Computed values

Formula, Symmetry, experimental value, Theory, Mean atomic volume [Å^3/atom]
tetragonal CsRbSe, "I4/m, no. 87", -, r2SCAN+rVV10, 43.5
MgAs2O6, P42/mnm, -, DFT-PBE, 9.8
monoclinic Na2SrSnI6, "P21/m, no. 11", -, DFT-r2SCAN, 49.5
Na3ScO3, C2/m, -, DFT-r2SCAN, 17.2
AgP3Se6, R3, -, optB86b-vdW, 23.5
orthorhombic Li3MnAgBi2, "I212121, no. 24", -, r2SCAN+rVV10, 21.1
tetragonal YAu4, "I4/m, no. 87", -, DFT-r2SCAN, 19.1
LaWN3, R3c, -, r2SCANh, 12.9
rhombohedral Cu3ZnAsO8, "R-3m, no. 166", -, DFT-r2SCAN, 10.4
monoclinic Mg2(H2PO2)3(OH), "C2, no. 5", -, DFT-PBE, 16.1
tetragonal ZnF2, "P42/nmc, no. 137", "ZnF2 (P42/mnm): volume 11.56 Å³/atom (293 K, diffraction)", rev-vdW-DF2, 11.6
La2TaReN6, R3, -, r2SCAN+rVV10, 12.9
orthorhombic LaPS, "Pnma, no. 62", -, DFT-PBE, 22.7
La2CTe, R-3m, -, DFT-r2SCAN, 27.2
TiFe3Co8Al4, P4/mmm, -, DFT-r2SCAN, 11.6
rhombohedral Na4MgNi3O8, "R-3m, no. 166", -, DFT-r2SCAN, 9.8
rhombohedral Li4BaBi2, "R-3m, no. 166", -, DFT-HSE06, 25.9
tetragonal TiNbCl, "P4/nmm, no. 129", -, r2SCAN+D4, 18.2
SrPd2Tl, P63/mmc, -, DFT-PBE, 23.2
monoclinic Na2Mn(SO4)F2, "C2/c, no. 15", -, DFT-r2SCAN, 12.0
monoclinic Cu2MgS2, "C2, no. 5", -, DFT-r2SCAN, 18.7
Sr2Pt9Au8, R-3m, -, DFT-r2SCAN, 18.6
monoclinic YMoSbO6, "P21, no. 4", -, DFT-PBE, 17.6
tetragonal RbInS2, "I-42d, no. 122", RbInS2 (C2/c): volume 29.33 Å³/atom (diffraction), DFT-r2SCAN, 30.5